## 10H-SiC (space group P3m1), +1.2% uniaxial strain along [1-100]
r2SCAN meta-GGA results
lattice parameter a: 3.103 Å
lattice constant c: 25.16 Å
ρ: 3.196 g cm⁻³
avg. NN distance rNN: 1.888 Å
min. Si–1NN distance: 1.887 Å
maximum distance from Si to its first-shell neighbors: 1.899 Å
experimental value: unstrained SiC (10H, P3m1): a = 3.08, c = 25.18 Å; unstrained SiC (phase not stated): density = 3.21 g/cm³ (platelets)

## Co2ZrGa Heusler alloy
r2SCAN meta-GGA results
density of states within about 0.2 eV of the Fermi energy: 0.354 states/eV per atom
average band velocity magnitude at EF: 4.009 10⁵ m/s
spin polarisation in the vicinity of the Fermi level: 77.97 %
arithmetic mean of the Voigt and Reuss shear moduli: 80.97 GPa
modulus of elasticity (Hill average): 210.0 GPa
C11: 262.4 GPa

## PbS (space group Fm-3m), on the lattice of PbSe
DFT (PBEsol) results
B0: 38 GPa
experimental value: unstrained PbS (galena, Fm-3m): bulk modulus = 58.6 GPa (298 K, adiabatic, from single-crystal constants)

## YInSnMoS8 (space group I-4m2)
vdW-DF2 results
atomic volume: 28.4 Å3/atom

## ZrSi3C2Ge2 (space group P3m1), under an applied pressure of 5 GPa
DFT-LDA results
density of states within about 0.2 eV of the Fermi energy: 0.320 states/eV per atom

## cobalt metal (space group Fm-3m)
rSCAN results
density of states within about 0.2 eV of the Fermi energy: 0.707 states/eV per atom
average band velocity magnitude at EF: 5.181 10⁵ m/s
spin polarisation in the vicinity of the Fermi level: -63.78 %
largest local magnetic moment (spin contribution): 1.934 μ_B
experimental value: Co (cubic close-packed (fcc), nanocrystalline, Fm-3m): ordered moment = 1.8 μB (film, 21.6 nm, for Co, 300 K, SQUID magnetometry)

## germanium(II) selenide, 2D sheet
DFT (PBEsol) results
ionisation energy: 4.31 eV

## ordered Ta0.5Nb0.5N (space group P-3m1)
DFT-LDA results
density of states within about 0.2 eV of the Fermi energy: 0.495 states/eV per atom